crystal	symmetry	case	functional	remark	result	measured
Al5 Ru1 W2	#123	shear strain of +2.25% between the [100] and [001] directions	DFT (PBEsol)	-	density of states within about 0.2 eV of the Fermi level 0.560 states/eV per atom; shear stress 2.240 GPa	-
In1 Li1 Ni1 Zr2	#65	-	DFT-LDA	-	volume 17.3 Å³/atom	-
ordered W0.5Mo0.5	#166	-	revTPSS	-	density of states within about 0.4 eV of the Fermi level 0.552 states/eV per atom	-
ordered Ge0.5Sn0.5Ta2C2	#44	-	MACE-MPA-0 (machine-learned potential)	without LO-TO splitting	top optical phonon 540 cm-1	-
O4 Si1 Ti1	#109	-	DFT (PBEsol)	-	hole mass (harmonic mean over directions) 1.539 m_e	-
α-Ta	-	-	DFT-LDA	-	volume 17.2 Å³/atom	volume 18.06 Å³/atom (diffraction)
C1 N1 Nb2	#166	biaxially strained by +2% in the (10-10) plane, cell otherwise fixed	DFT (PBEsol)	-	mean distance to the nearest neighbour 2.202 Å; shortest distance from C to its first shell of neighbours 2.175 Å; longest distance from C to its first shell of neighbours 2.189 Å	-
Nb2 W3	#139	-	vdW-DF	-	density of states within about 0.2 eV of the Fermi level 0.529 states/eV per atom	-
Fe1 O3 Sb1	#160	under uniaxial strain of -0.75% in the [0001] direction	DFT (PBE)	-	hole mass (harmonic mean over directions) 1.660 m_e; largest spin moment on one atom 3.731 μB; energy relative to the unstrained cell 0.279 meV/atom; uniaxial stress, positive in tension -0.760 GPa	-
Sn	#12	P = 0.5 GPa	DFT (PBE)	-	volume 28.1 Å³/atom	Sn (I41/amd) at ambient pressure: volume 27.05 Å³/atom (diffraction)
C1 Nb1 Ta1	#160	-	SevenNet-0 (machine-learned potential)	-	energy of formation -0.57 eV/atom	-
HGaO2	Pnma	on the lattice of HScO2	DFT (PBE)	-	mean distance to the nearest neighbour 1.494 Å; mean distance from the Ga site to its 6 nearest neighbours 2.107 Å	-
B3 N2 Sb1	#12	-	rev-vdW-DF2	-	calculated band gap 0.00 eV	-
Nb3Se4	-	sheet	WC	-	density of states within about 0.2 eV of the Fermi level 0.631 states/eV per atom	-
Cl6 Li1 Nb1	#148	under uniaxial strain of -2.4% in the [0001] direction	GW (G0W0 from PBE)	-	calculated smallest direct gap 3.823 eV	-
Ag1 K2 Se4 V1	#70	biaxially strained by -3% in the (001) plane, cell otherwise fixed	DFT (PBE)	-	calculated band gap 0.96 eV	-
Ga2 Se2 Te1	-	two-dimensional (2D) nanosheet	DFT (PBEsol)	-	density of states at the Fermi level 0.278 states/eV per atom	-
Co1 Fe3 S2 Se2	#6	-	DFT (PBEsol)	-	volume 13.0 Å³/atom	-
Mo1 O6 Re1	#191	ε_biax = +3% in the (10-10) plane	DFT (PBEsol)	-	lattice constant c 7.792 Å; density 5.056 g/cm³; mean distance to the nearest neighbour 1.902 Å; shortest distance from Re to its first shell of neighbours 1.887 Å; longest distance from Re to its first shell of neighbours 1.941 Å; strain normal to the (10-10) plane -0.971 %	-
C3 Si5	#215	ε_biax = -1.5% in the (001) plane	PET-OMat-S (machine-learned potential)	without LO-TO splitting	top optical phonon 697 cm-1	-
Co1 Fe1	#221	under uniaxial strain of +1% in the [111] direction	WC	-	density of states within about 0.2 eV of the Fermi level 0.747 states/eV per atom; spin polarisation near the Fermi level -62.83 %; largest spin moment on one atom 2.720 μB	unstrained Fe0.5Co0.5 (B2, Pm-3m): ordered moment 3 μB (for Fe, ordered alloy, approximate value, polarised neutron diffraction)
Ti3VSi4	Pmmm	+3% biaxial strain in the (010) plane, other dimensions held	WC	doubtful: the average over energy may be far from the value at the Fermi level itself, and can even change the other way	density of states within about 0.2 eV of the Fermi level 0.708 states/eV per atom	-
bcc Fe	-	-	optB88-vdW	-	net moment 2.20 μB/atom	saturation moment per atom 2.22 μB (from saturation magnetisation)
ordered Zr0.25Hf0.75S2	-	two-dimensional (2D) nanosheet	HSE06@PBE	-	calculated smallest direct gap 2.231 eV	-
ordered Ta0.5Nb0.5C	#166	lattice parameters set to TaMoC2 values	DFT (PBEsol)	-	mean distance to the nearest neighbour 2.191 Å; mean distance from the Nb site to its 6 nearest neighbours 2.202 Å	-
pyrite-type MgTe2	-	ε_biax = -1.5% in the (111) plane	HSE06@PBE	-	calculated band gap 1.71 eV	-
Mn3 Ni2 Pt1 Sb3	#156	ε_biax = -3% in the (0001) plane	DFT (PBEsol)	-	lattice constant a 4.057 Å; lattice constant c 10.65 Å; density 9.219 g/cm³; mean distance to the nearest neighbour 2.509 Å; shortest distance from Mn to its first shell of neighbours 2.492 Å; longest distance from Mn to its first shell of neighbours 2.928 Å	-
F2 H1 In1	#123	ε_biax = +3% in the (001) plane	DFT (PBEsol)	-	lowest optical phonon at the zone centre (negative if imaginary) 95.90 cm⁻¹; mean electronic relative permittivity 2.886	-
Al4GaN5	R3m	-	PET-MAD-S 1.6+D3(BJ) (machine-learned potential)	-	shear modulus (Hill average) 128.2 GPa; Young's modulus (Hill average) 316.0 GPa; elastic constant C11 408.5 GPa; elastic constant C12 109.1 GPa; elastic constant C13 71.90 GPa; elastic constant C33 449.0 GPa	-
C3 Ge1 Si4	#115	-	DFT (r2SCAN)	-	calculated band gap 0.00 eV	-
ordered YIn0.5Ga0.5O3	#187	-	HSE06@PBE	-	calculated band gap 3.80 eV	-
Al1 B1 N2	#164	-	r²SCAN+rVV10	-	density of states within about 0.2 eV of the Fermi level 0.345 states/eV per atom	-